Calculated properties

At the PBE+D3(BJ) level, NbMoSe2Te2 in P-6m2, #187 shows an atomic volume of 22 Å^3/atom. According to PET-OMat-S (machine-learned potential), Cs2NiO2 in I4/mmm, #139 has an atomic volume of 27 Å^3/atom. At the DFT (r2SCAN) level, Zr2TaMoC4 in C2/m (+3% biaxial strain in the (100) plane) shows an atomic volume of 12 Å^3/atom. At the PET-OMat-S (machine-learned potential) level, Ti in Fm-3m (+1.5% biaxial strain in the (110) plane) shows an atomic volume of 18 Å^3/atom. Experimentally, unstrained Ti (P63/mmc) has a volume of 17.66 Å³/atom (diffraction). According to WC, TiTaC2 in P4/mmm, #123 (+2% uniaxial strain along [100]) has an atomic volume of 11 Å^3/atom. At the rSCAN level, Sc2AlN3 in P-3m1, #164 (+3% uniaxial strain along [1-100]) shows an atomic volume of 11 Å^3/atom. At the PET-OMat-S (machine-learned potential) level, Hf3V2N5 in Immm shows an atomic volume of 11 Å^3/atom. According to DFT-PBEsol, Li2TiWO6 in R3, #146 (at 6 GPa) has an atomic volume of 10 Å^3/atom.